When unstrained Ti3Cu4 (I4/mmm) is measured, the ordered moment is 0.17 μB (single crystal, for Ti, 5 K, single-crystal neutron diffraction). DFT (PBEsol) predicts that Ti₃Cu₄ (#139) (uniaxial strain ∥ [001]: +1%, transverse dimensions constant) has a N(E) within ~0.2 eV of EF of 0.535 states/eV per atom, a spin polarization around the Fermi energy of 2.89 %, a maximum local spin moment of 0.262 μ_B, a strain-induced change in total energy of 0.978 meV/atom and a uniaxial normal stress (compression negative) of 2.215 GPa.
AM05 predicts that CaMg₆Sc (#187) has a N(E) within ~0.2 eV of EF of 0.810 states/eV per atom.
DFT (r2SCAN) predicts that GaAl₄Sb₂N₃ (#5) has a N(E) within ~0.2 eV of EF of 0.209 states/eV per atom.
SOGGA11 predicts that Zr₂As (#139) (under 8 GPa pressure) has a N(E) within ~0.2 eV of EF of 0.545 states/eV per atom.